DFT-LDA gives the (0001) surface plane of trigonal CaMg2Sb2 (calcium magnesium antimonide) (space group P-3m1) (22.7 Å film) a computed Eg (direct) of 1.460 eV. hybrid DFT (HSE06) gives the (11-20) surface plane of rhombohedral ordered Cd0.5Hg0.5S0.5Se0.5 (space group R3m) (4.3 Å film) a computed Eg (direct) of 2.418 eV. HSE06@PBE predicts that the (010) surface plane of monoclinic ordered Sn0.5Ge0.5S (space group Cm) (5.8 Å film) has a computed Eg (direct) of 0.802 eV. DFT (PBE) gives the (001) surface of Hf2S3O (space group P21) (19.7 Å film) a computed Eg (direct) of 1.700 eV. HSE06@PBE gives SrCaSi (space group Pnma) a computed Eg (direct) of 0.847 eV. DFT-LDA predicts that 1T-HfSe2 (space group P-3m1) has a computed Eg (direct) of 1.455 eV. Experiment gives it a smallest direct gap of 2.02 eV (1T, reflectivity). HSE06@PBE gives a (0001)-oriented film of Al2O3 (aluminum oxide) (about 11 Å thick) a computed Eg (direct) of 6.565 eV. HSE06@PBE gives the (110) surface plane of orthorhombic ordered Sn0.5Ge0.5Se (space group Cmc21) (4.2 Å film) a computed Eg (direct) of 1.851 eV. HSE06@PBE gives monoclinic ordered GeS0.25Se0.25Te0.5 (space group Cm) a computed Eg (direct) of 0.685 eV. GLLB-SC gives a two-dimensional crystal of 4H-SnS2 (space group P63mc) (3 layers) a computed Eg (direct) of 2.733 eV. As measured, bulk SnS2 (P-3m1) has a smallest direct gap of 2.88 eV (optical measurement). hybrid DFT (HSE06) predicts that a two-dimensional crystal of monoclinic SnSSe (space group C2/m) (1 layer) has a computed Eg (direct) of 1.678 eV. DFT (PBEsol) gives the (010) surface of InGa4PSb4 (space group Cm) (8.6 Å film) a computed Eg (direct) of 0.671 eV.